DFT results

| Formula | Space group | System | measured | Theory | Remark | Calculated E_gap [eV] |
|---|---|---|---|---|---|---|
| Be1 Si1 Zr1 (11-20) | P6_3/mmc, No. 194 | thickness t = 3.7 Å | - | WC | - | 0.00 |
| cubic SnTe (110) | - | thickness t = 6.8 Å | bulk SnTe (Fm-3m): band gap = 0.2 eV | HSE06 | - | 0.00 |
| Cu3 Ni1 (010) | C2/m, No. 12 | thickness t = 7.5 Å | bulk Cu0.75Ni0.25 (alloy, Fm-3m): band gap = 0 eV (metallic, no gap) | PBEsol | - | 0.00 |
| Al3 B2 P5 (100) | Imm2, No. 44 | thickness t = 5.4 Å | - | HSE06@PBE | - | 0.72 |
| C1 Li1 (010) | Immm, No. 71 | thickness t = 9.6 Å | - | PBE | - | 3.11 |
| Bi2 Ca1 (001) | Cmcm, No. 63 | thickness t = 9.0 Å | bulk Bi2 Ca1 (Cmcm): band gap = 0 eV (a metal, no gap) | revPBE+D3(BJ) | - | 0.00 |
| Cr1 P1 S4 | C2/m, No. 12 | - | optical gap = 1.4 eV (optical absorption edge) | LDA | - | 0.39 |
| C7 Si5 | Cm, No. 8 | - | - | GFN1-xTB (tight binding) | - | 0.00 |
| Fe1 Ni2 Pt1 | P4/mmm, No. 123 | - | - | r2SCAN | - | 0.00 |
| Mg1 O2 (11-20) | R-3m, No. 166 | thickness t = 7.9 Å | Mg1 O2 (Pa-3): optical gap = 4.41 eV (nanostructure, UV-Vis absorption) | r2SCAN | - | 2.85 |
| Au1 I1 Te1 (001) | P2_1/c, No. 14 | thickness t = 14.3 Å | bulk Au1 I1 Te1 (P21/c): optical gap = 0.9 eV (approximate value, spectral reflectance) | HSE06@PBE | - | 1.65 |
| Au1 Br1 | P4_2/ncm, No. 138 | free-standing 2D crystal, N = 4 layers | - | PBE0@PBE | - | 3.21 |
| Br2 H4 Mn1 O2 | C2/m, No. 12 | - | - | HSEsol | not the ground state | 4.35 |
| Cd1 O2 Zn1 | P3m1, No. 156 | - | - | HSE03 | - | 1.28 |
| S1 Se1 Si1 | - | free-standing 2D crystal | - | PBE | - | 0.68 |
| lonsdaleite (C) | P63/mmc | (0001) surface, 12.5 Å film, hydrogen-capped | bulk C (diamond, Fd-3m): band gap = 5.48 eV (298 K) | PBE+D3 | doubtful | 4.08 |